DFT results

Q: What does r2SCAN give for Fe14CoAl [R3m, #160]?
A: The theoretical density is 7.66 g/cm3, the energy above the convex hull of competing phases is 10 meV/atom, the cohesive energy (E_coh) is 4.68 eV atom⁻¹ and the DOS(EF) is 0.48 per eV per atom.

Q: What does r²SCAN+rVV10 give for RhB26N27 [Cm, #8]?
A: The ΔHf is -1.28 eV atom⁻¹.

Q: What does HSE06 give for In5As3Se3 [Cm]?
A: The calculated band gap is 1.01 eV.

Task: estimate the HSE06+D3 result for a neutral S monovacancy (VS) in PbSnS2 [Pmc2_1, #26] (S-rich conditions).
Answer: formation energy 2.50 eV

Task: estimate the r2SCAN result for Y6UO12 [R-3, #148].
Answer: ε∞ (r2SCAN) 4.15

Q: What does r²SCAN+D4 give for Bi2Se [P-3m1]?
A: The bulk modulus B is 34 GPa.

Task: estimate the HSE06 result for SbSiTe3 [R-3].
Answer: calculated Eg (direct) 0.93 eV and calculated electronic band gap Eg with SOC included 0.67 eV
Measurements on it find a band gap of 0.6 eV (powder, optical absorption edge).

Task: estimate the r2SCAN result for Mg2CdZn2S5 [Cmc2_1, #36].
Answer: theoretical density 3.43 g/cm3, energy above the convex hull of competing phases 17 meV/atom and cohesive energy (E_coh) 3.43 eV atom⁻¹

Task: estimate the r²SCAN+rVV10 result for Cu2SiSe3 [Cc, #9].
Answer: volume 20.4 Å³ per atom

Task: estimate the r²SCAN+rVV10 result for a neutral Te monovacancy (VTe) in Cd4ZnTe5 [I-4, #82].
Answer: total magnetic moment change ΔM upon vacancy formation 0.00 μB

Q: What does HSE06 give for Ga2GeS4 [C2/m, #12]?
A: The calculated Eg (direct) is 1.34 eV.

Task: estimate the r2SCAN result for Y3BiO6 [R-3, #148].
Answer: elongation of the equilibrium morphology 1.022, flatness of the equilibrium crystal habit 1, weighted surface energy of the Wulff shape 0.94 J m-2, formation energy at a particle size of 5 nm -3.029 eV atom⁻¹ and sphericity of the equilibrium crystal shape 0.94

Q: What does r²SCAN+U give for FeSb3O6 [Cmc2_1, #36]?
A: The calculated Eg (direct) is 2.00 eV and the calculated electronic band gap Eg with SOC included is 1.99 eV.

Q: What does r2SCAN give for HgCd7Zn8Se8S8 [P1, #1]?
A: The magnetic moment is 0.00 μB/atom.

Task: estimate the r²SCAN+rVV10 result for the (121) surface of Sc3BO6 [Pnma].
Answer: surface energy σ 1.65 J m-2

Task: estimate the r2SCAN result for a He interstitial (He_i) in Hf4CN [I4_1md, #109].
Answer: E_bind (single He interstitial) -2.84 eV, ΔV_rel(He_i) 3.3 Å3 and ΔM_tot of the cell on adding one He atom 0.00 μB

Q: What does r²SCAN+U give for Zn4Fe4Rh3TiO16 [P-1, #2]?
A: The volume is 10.9 Å³ per atom.

Q: What does r²SCAN+D4 give for the (0001) surface of WSeS [P-3m1]?
A: The valence band maximum below the vacuum level is 5.80 eV.

Task: estimate the r²SCAN+D4 result for 1T-ZrTe2 [P-3m1].
Answer: exfoliation energy per unit area 16.1 meV/Å^2 and E_exf (no vdW term) 6.01 meV/Å^2

Task: estimate the r2SCAN result for Y3GeN2 [P6_3/mmc, #194].
Answer: magnetic moment 0.00 μB/atom

Q: What does r2SCAN give for a S interstitial (S_i) in Nb10Ge7 [P-31m, #162] (remark: with the framework broken)?
A: The E_bind (single S interstitial) is 1.09 eV.

Q: What does r2SCAN give for the (0 0 1) surface plane of Mo5Mn6Si8 [Pnma, #62]?
A: The surface energy σ is 2.09 J m-2.

Q: What does HSE06 give for Ga2Te5 (digallium pentatelluride) [C2/m, #12]?
A: The calculated band gap is 1.25 eV.
In experiments on Ga2Te5 (I4/m), the smallest direct gap is 1.36 eV (film, optical absorption corrected for scattering).

Task: estimate the r2SCAN result for the (0 1 0) surface plane of Sc2TaN3 [Pnma, #62].
Answer: surface energy σ 1.40 J m-2